formula  space group  system  theory  result  measured
hexagonal C2 Mo1 W1  P$\bar{6}$m2  -  r2SCAN meta-GGA  lattice constant a 2.915 Å; lattice constant c 5.663 Å; density 12.10 g/cm³; mean distance to the nearest neighbour 2.199 Å; shortest distance between two atoms 2.199 Å  -
HfZrSi2O8  I-4m2  Ge substituting for Si (site 1 of 2), 1 in 6  DFT (PBE)  lattice constant a 6.666 Å; lattice constant c 6.067 Å; mean distance from the doped site to its 4 nearest neighbours 1.745 Å; change in volume per atom 1.346 %  -
Hf2CN  P4/mmm  B substituting for C, 12.5% B  DFT (PBEsol)  lattice constant a 3.224 Å; lattice constant c 4.554 Å; mean distance from the doped site to its 6 nearest neighbours 2.297 Å; change in volume per atom 0.650 %  -
rock-salt ZrC  Fm-3m  Ta substituting for Zr, 1 in 16  r2SCAN meta-GGA  lattice constant a 4.695 Å; mean distance from the doped site to its 6 nearest neighbours 2.287 Å; change in volume per atom -1.120 %  -
hexagonal Mo1 Nb1 S8 W2  P$\bar{6}$m2  sulfur-site phosphorus (PS) (site 1 of 4), 1 in 24  PBE+D3(BJ)  lattice constant a 3.193 Å; lattice constant c 23.89 Å; mean distance from the doped site to its 3 nearest neighbours 2.425 Å; change in volume per atom -0.352 %  -
tetragonal As2 Fe2 Rb1  I4/mmm  -  DFT (PBEsol)  lattice constant a 3.689 Å; lattice constant c 14.60 Å; density 5.800 g/cm³; mean distance to the nearest neighbour 2.546 Å; shortest distance between two atoms 2.323 Å  a = 3.871, c = 14.464 Å (tetragonal ThCr2Si2 type, 300 K, powder X-ray diffraction)
rock-salt YSb  Fm-3m  As substituting for Sb, 1 in 16  DFT (PBEsol)  lattice constant a 6.098 Å; mean distance from the doped site to its 6 nearest neighbours 2.957 Å; change in volume per atom -1.073 %  -
tetragonal As1 Na2 P1 Re2  P4mm  phosphorus-site sulfur (SP), under +3% of biaxial strain in the (001) plane, 1 in 4  DFT (PBE)  lattice constant a 4.085 Å; lattice constant c 7.017 Å; mean distance from the doped site to its 4 nearest neighbours 2.420 Å; change in volume per atom -0.209 %  -
ThCr4Al8  I4/mmm  Co substituting for Cr, 25% Co  DFT (PBEsol)  lattice constant a 8.859 Å; lattice constant c 5.043 Å; mean distance from the doped site to its 10 nearest neighbours 2.590 Å; change in volume per atom -0.391 %  -
orthorhombic O4 Si1 Sn1  Cmmm  tin-site antimony (SbSn), 1 in 4  r2SCAN meta-GGA  lattice constant a 6.304 Å; lattice constant b 6.459 Å; lattice constant c 2.963 Å; mean distance from the doped site to its 6 nearest neighbours 2.076 Å; change in volume per atom 1.731 %  -
tetragonal Cd1 In4 S8 Zn1  I$\bar{4}$m2  indium-site lead (PbIn), 1 in 8  DFT (PBEsol)  lattice constant a 7.617 Å; lattice constant c 10.80 Å; mean distance from the doped site to its 6 nearest neighbours 2.752 Å; change in volume per atom 1.574 %  -
pyrite-type OsS$_2$  Pa$\bar{3}$  sulfur-site nitrogen (NS), 1 in 32  r2SCAN meta-GGA  lattice constant a 5.618 Å; mean distance from the doped site to its 4 nearest neighbours 2.198 Å; change in volume per atom -1.083 %  -
cristobalite-type BAsO$_4$  -  -  DFT (PBEsol)  lattice constant a 4.523 Å; lattice constant c 6.809 Å  a = 4.458, c = 6.796 Å
hexagonal Mo1 N2 W1  P6$_3$/mmc  -  DFT (PBEsol)  lattice constant a 2.828 Å; lattice constant c 11.42 Å  -
alpha-quartz GeO$_2$  -  -  DFT (PBE)  lattice constant a 5.088 Å; lattice constant c 5.767 Å; density 4.031 g/cm³; mean distance to the nearest neighbour 1.766 Å; mean distance from Ge to its 4 nearest neighbours 1.768 Å  a = 4.987, c = 5.652 Å (α-quartz type, 299 K), density = 4.25 g/cm³ (hexagonal, 298 K)
beta-Si3N4  P63/m  C substituting for N (site 1 of 2), 1 in 16  DFT (PBE)  lattice constant a 7.723 Å; lattice constant c 2.920 Å; mean distance from the doped site to its 3 nearest neighbours 1.824 Å; change in volume per atom 1.449 %  -
monoclinic Al3 As6 B2 Ga1  Cm  -  DFT (PBE)  lattice constant a 12.80 Å; lattice constant b 3.821 Å; lattice constant c 10.97 Å  -
trigonal Al1 In1 N2  P3m1  nitrogen-site phosphorus (PN) (next to 3 Al and 1 In), 1 in 18  DFT (PBEsol)  lattice constant a 3.349 Å; lattice constant c 5.491 Å; mean distance from the doped site to its 4 nearest neighbours 2.339 Å; change in volume per atom 3.368 %  -
tetragonal Ge1 O4 Zr1  I$\bar{4}$m2  -  DFT (PBEsol)  lattice constant a 3.814 Å; lattice constant c 10.24 Å; density 5.082 g/cm³; mean distance to the nearest neighbour 1.933 Å; shortest distance between two atoms 1.896 Å  -
monoclinic Ba1 Si4 Sr1  P2/m  -  DFT (PBEsol)  lattice constant a 5.141 Å; lattice constant b 4.021 Å; lattice constant c 6.912 Å  -
rhombohedral Ga1 P1  R$\bar{3}$m  gallium-site indium (InGa), 1 in 26  r2SCAN meta-GGA  lattice constant a 3.853 Å; lattice constant c 19.18 Å; mean distance from the doped site to its 4 nearest neighbours 2.540 Å; change in volume per atom 0.966 %  -
TaWS2Se2  P3m1  -  r²SCAN+rVV10  lattice constant a 3.311 Å; lattice constant c 12.71 Å  -
trigonal Cd4 Se3 Te1  P3m1  selenium-site antimony (SbSe) (site 3 of 3), 8.33% Sb  r2SCAN meta-GGA  lattice constant a 4.416 Å; lattice constant c 14.59 Å; mean distance from the doped site to its 4 nearest neighbours 2.767 Å; change in volume per atom 1.127 %  -
tetragonal B2 Co1 Fe1  I$\bar{4}$m2  -  DFT (PBEsol)  lattice constant a 2.909 Å; lattice constant c 14.56 Å; density 7.354 g/cm³; mean distance to the nearest neighbour 1.941 Å; shortest distance between two atoms 1.795 Å  -
rhombohedral O3 S3 Sc4  R32  -  DFT (PBE)  lattice constant a 5.849 Å; lattice constant c 16.31 Å; density 3.341 g/cm³; mean distance to the nearest neighbour 2.266 Å; mean distance from S to its 4 nearest neighbours 2.550 Å  -
tetragonal O2 Pb1 Sn1  I$\bar{4}$m2  -  rVV10  lattice constant a 7.943 Å; lattice constant c 10.01 Å  -
triclinic Cd4 S1 Te7 Zn4  P1  -  DFT (PBE)  lattice constant a 4.454 Å; lattice constant b 9.942 Å; lattice constant c 11.86 Å  -
monoclinic Ge1 N8 Si2 Sn3  Pm  -  DFT (PBE)  lattice constant a 8.366 Å; lattice constant b 3.204 Å; lattice constant c 8.430 Å  -
Co3Pd  Pmm2  Cu substituting for Co (site 3 of 3), 16.7% Cu  DFT-LDA  lattice constant a 2.547 Å; lattice constant b 4.053 Å; lattice constant c 4.391 Å; mean distance from the doped site to its 12 nearest neighbours 2.528 Å; change in volume per atom 0.960 %  -
Cd2NF  R-3m  -  DFT (PBEsol)  lattice constant a 3.459 Å; lattice constant c 16.63 Å  -
wurtzite AlAs  P6$_3$mc  aluminum-site lead (PbAl), 12.5% Pb  DFT-LDA  lattice constant a 4.050 Å; lattice constant c 6.626 Å; mean distance from the doped site to its 4 nearest neighbours 2.718 Å; change in volume per atom 4.666 %  -
C14 ScMn2  P63/mmc  -  DFT (PBEsol)  lattice constant a 4.828 Å; lattice constant c 7.936 Å; density 6.420 g/cm³; mean distance to the nearest neighbour 2.527 Å; shortest distance between two atoms 2.352 Å  a = 5.033, c = 8.278 Å (MgZn2 type (C14))